Calculated properties

[PET-OMat-S (machine-learned potential)] CoPtAl2 in P4/mmm: G_Hill = 45.27 GPa, polycrystalline Young's modulus (Hill) = 125.0 GPa, stiffness matrix element C11 = 185.1 GPa, stiffness matrix element C12 = 169.0 GPa, stiffness matrix element C13 = 163.5 GPa, stiffness matrix element C33 = 212.1 GPa
[DFT (PBEsol)] IrCuAl in P3m1, at 9 GPa: minimum optical phonon frequency ω_min at the Γ point (imaginary modes negative) = 105.2 cm⁻¹
[MACE-MPA-0 (machine-learned potential)] CoPtNi2 in P4mm: atomic volume = 12.3 Å^3/atom
[DFT (PBE)] Pb3HfNb2O9 in Cmmm, +1.2% biaxial strain in the (001) plane: density of electronic states g(E) within roughly 0.4 eV on either side of the Fermi level = 0.308 states/eV per atom, average in-plane stress (σxx + σyy)/2 (tensile > 0) = 3.789 GPa
[rVV10] Ge2Ga2Te5 in P-3m1, on the lattice of Ge2Sb2Te5: average distance from each atom to its closest neighbor = 2.935 Å, avg. NN distance at the Ga site (6 neighbors) = 3.056 Å
[revPBE+D3(BJ)] NaInSe2 in R-3m, +2.4% uniaxial strain along [1-100], other dimensions held (remark: without LO-TO splitting): top zone-centre optical mode = 212 cm⁻¹
[r2SCAN meta-GGA] IrRhAl2 in P4/mmm, +2% biaxial strain in the (001) plane, other dimensions held: calculated Eg = 0.00 eV
[DFT (PBE)] MoSe2, sheet, +2.4% uniaxial strain in its plane, at right angles to a shortest lattice vector: ionization potential = 5.37 eV
[DFT (PBE)] HfTiTaNbN4 in P2/m (remark: doubtful: it includes the strain energy of another functional's geometry): heat of formation = -1.30 eV per atom
[DFT (PBEsol)] CaHfFe4 in F-43m: calculated Eg = 0.00 eV
[DFT (PBE)] ZrSiCSn in Pmm2: heat of formation = 0.38 eV per atom
[DFT (PBE)] VSnSe4, sheet, +1% uniaxial strain along a shortest lattice vector (remark: doubtful): spin polarization ratio near the Fermi energy = 59.16 %, largest on-site spin moment = 0.953 μ_B
[SevenNet-0 (machine-learned potential)] Rb2Cu3S4 in Fmmm: heat of formation = -0.49 eV per atom
[BLYP] Al2CO in F-43m (remark: doubtful: it includes the strain energy of another functional's geometry): ΔE vs. R3m order = 1.973 meV atom⁻¹
[LDA (VWN)] TiO2 (titanium dioxide) in P42/nmc: calculated Eg = 2.36 eV [measured: TiO2 (phase not stated): band gap = 3.2 eV (pure)]
[rev-vdW-DF2] orthorhombic germanium monosulfide: hole conductivity effective mass (directional harmonic mean) = 0.522 mₑ [measured: hole mass = 2.44 m_e (orthorhombic layered, along c, 77 K, ARPES)]